We ran GGA-PBEsol on Mg$_{8}$Al [I4/mmm] and found that its density of states within about 0.2 eV of the Fermi level is 0.396 states/eV per atom, its shear modulus (Hill average) is 21.68 GPa, its Young's modulus (Hill average) is 55.20 GPa, its elastic constant C11 is 74.61 GPa, its elastic constant C12 is 15.20 GPa and its elastic constant C13 is 31.16 GPa. We ran N12-SX on Mg$_{2}$Hf$_{2}$Sc [I4/mmm] and found that its theoretical band gap is 0.00 eV. We ran DFT-LDA on Fe$_{3}$GaTl$_{2}$ [P4/mmm] and found that its elastic constant C44 is 42.03 GPa, its largest spin moment on one atom is 2.231 μB, its magnetocrystalline anisotropy (positive for an easy axis) is -0.283 meV/atom, its magnetocrystalline anisotropy per volume (positive for an easy axis) is -3.087 MJ/m³, its orbital moment of the most magnetic element is 0.100 μB and its Poisson's ratio (Hill average) is 0.358. We ran DFT-LDA on TiPdGe [Pnma] and found that its volume is 14.8 Å³ per atom. As measured, TiPdGe (P-62m) has a volume of 15.52 Å³/atom (293 K, diffraction). When VRe$_{8}$ [I4/mmm] (on the lattice of VW8) is calculated with PBEsol+DMFT, the theoretical band gap is 0.00 eV. When Ca$_{2}$RuAuO$_{6}$ [R3] is calculated with GGA-PBEsol, the formation energy is -1.61 eV per atom. We ran MACE-MPA-0 (machine-learned potential) on Fe$_{3}$Ni$_{2}$ [P4/mmm] (-0.8% uniaxial strain along [100]) and found that its volume is 11.5 Å³ per atom. When BiSeO [I4/mmm] is calculated with GGA-PBEsol (remark: doubtful: the gap is so narrow that the bands may be inverted), the hole mass (harmonic mean over directions) is 0.588 m_e. We ran GGA-PBEsol on Ti$_{2}$Fe$_{3}$Al [P4/mmm] (+3% uniaxial strain along [001], other dimensions held) and found that its density of states within about 0.2 eV of the Fermi level is 0.992 states/eV per atom, its energy relative to the unstrained cell is 10.88 meV/atom and its uniaxial stress, positive in tension is 9.983 GPa. When V3Mn5Co3Zn [P3m1] is calculated with r2SCAN meta-GGA (remark: doubtful: it includes the strain energy of another functional's geometry), the formation energy is 0.12 eV per atom. We ran GGA-PBEsol on Hf$_{3}$Si$_{2}$O$_{10}$ [R-3m] (on the lattice of Hf3V2O10) and found that its theoretical smallest direct gap is 2.102 eV. We ran GW (G0W0 from r2SCAN) on Bi$_{4}$Te$_{4}$SeS [P2/m] and found that its theoretical band gap is 0.70 eV.